Calculated properties

Calculations on NiZnSSe (space group Cm, No. 8) with MACE-MPA-0 (machine-learned potential) yield a bulk modulus of 61 GPa. Calculations on Al2PAs (space group R3m, No. 160) with PBEsol yield a computed smallest direct gap of 2.123 eV. With PET-MAD-S 1.6 (machine-learned potential), we obtain for WMoSb2 (space group P-6m2, No. 187) (+0.8% biaxial strain in the (10-10) plane) a volume of 19.9 Å³ per atom. Calculations on 2H-CuInO2 (space group P63/mmc) with PBE+D3(BJ) yield a volume of 14.0 Å³ per atom. As measured, CuInO2 (R-3m) has a volume of 13.60 Å³/atom (diffraction). With LDA (VWN), we obtain for Cu2GaInO4 (space group P-3m1, No. 164) a mean electron effective mass of 0.47 electron masses. Calculations on RuCoIr2Si8 (space group P2/m, No. 10) (-1.5% uniaxial strain along [010]) with PET-OMAD-S (machine-learned potential) yield a volume of 14.4 Å³ per atom. Calculations on Ni2Cu3Al (space group Pm, No. 6) (+2.4% biaxial strain in the (001) plane) with LDA yield a net magnetic moment of 0.11 μB per atom. Calculations on Sn5Se2Te3 (space group R-3m) with r2SCAN yield a density of 6.239 g/cm³, a mean distance to the nearest neighbour of 3.100 Å, a lattice constant a of 4.409 Å, a lattice constant c of 53.81 Å and a mean distance from the Sn site to its 6 nearest neighbours of 3.115 Å.